DFT results

DFT-PBEsol run on Ti3V2CN4 [R3m], at 6 GPa finished: density of states within about 0.2 eV of the Fermi level = 0.475 states/eV per atom
WC run on Ga2Pt [P4/mmm, No. 123] finished: density of states within about 0.2 eV of the Fermi level = 0.511 states/eV per atom, mean Fermi velocity = 6.978 10⁵ m/s
DFT-PBE run on MnCu5 [P2/m, No. 10], +2.25% [001] uniaxial strain finished: density of states within about 0.2 eV of the Fermi level = 0.455 states/eV per atom, spin polarisation near the Fermi level = -31.22 %, largest spin moment on one atom = 3.381 μB, energy relative to the unstrained cell = 3.332 meV/atom, uniaxial stress, positive in tension = 4.119 GPa
RPBE run on L12 Fe3Pt, at a pressure of 12 GPa finished: density of states within about 0.2 eV of the Fermi level = 1.051 states/eV per atom, spin polarisation near the Fermi level = -59.04 %, largest spin moment on one atom = 2.673 μB [observed: Fe3Pt (Pm-3m) at ambient pressure: ordered moment = 2.7 μB (for Fe)]
DFT-r2SCAN run on AgCoAl [I4mm, No. 107], +4.5% equibiaxial strain in (001) finished: density of states within about 0.2 eV of the Fermi level = 0.452 states/eV per atom, energy relative to the unstrained cell = 27.20 meV/atom, mean in-plane stress, positive in tension = 7.040 GPa
DFT-PBEsol run on TaNbAs2 [Pmm2] finished: density of states within about 0.2 eV of the Fermi level = 0.167 states/eV per atom
AM05 run on NiPd [R-3m, No. 166], at a pressure of 3 GPa finished: density of states within about 0.2 eV of the Fermi level = 1.608 states/eV per atom, mean Fermi velocity = 2.914 10⁵ m/s, spin polarisation near the Fermi level = -76.23 %, largest spin moment on one atom = 0.805 μB
DFT (LDA) run on rutile VO2 finished: density of states within about 0.2 eV of the Fermi level = 0.767 states/eV per atom, largest spin moment on one atom = 0.000 μB, spin polarisation near the Fermi level = 38.37 %
DFT-PBEsol run on ZrWN2 [R-3m, No. 166] finished: density of states within about 0.2 eV of the Fermi level = 0.473 states/eV per atom, mean Fermi velocity = 6.087 10⁵ m/s
DFT-PBEsol run on FeCl2 [P42/mnm], -2.4% biaxial strain in the (001) plane (remark: not the ground state) finished: density of states within about 0.2 eV of the Fermi level = 1.250 states/eV per atom, spin polarisation near the Fermi level = -100 %, largest spin moment on one atom = 3.425 μB [observed: unstrained FeCl2 (CdCl2 type, R-3m): ordered moment = 4.5 μB (for Fe, extrapolated to 0 K)]
DFT-PBEsol run on NbMoN2 [P-6m2, No. 187], at a pressure of 7.5 GPa finished: density of states within about 0.2 eV of the Fermi level = 0.375 states/eV per atom
rSCAN run on B1 ZrC, +0.8% equibiaxial strain in (110) finished: density of states within about 0.2 eV of the Fermi level = 0.136 states/eV per atom
DFT-r2SCAN run on TiN, +2% equibiaxial strain in (110) finished: density of states within about 0.2 eV of the Fermi level = 0.427 states/eV per atom, mean Fermi velocity = 6.989 10⁵ m/s, energy relative to the unstrained cell = 13.79 meV/atom, mean in-plane stress, positive in tension = 11.43 GPa
DFT-PBEsol run on HfV4C2N3 [R3m, No. 160], at a pressure of 8 GPa finished: density of states within about 0.2 eV of the Fermi level = 0.590 states/eV per atom
DFT-PBE run on SrCu2Ga [R-3m, No. 166], -1% [0001] uniaxial strain finished: density of states within about 0.2 eV of the Fermi level = 0.484 states/eV per atom, mean Fermi velocity = 6.212 10⁵ m/s
MS2 run on LuNi2B2C [I4/mmm, No. 139] finished: density of states within about 0.2 eV of the Fermi level = 0.471 states/eV per atom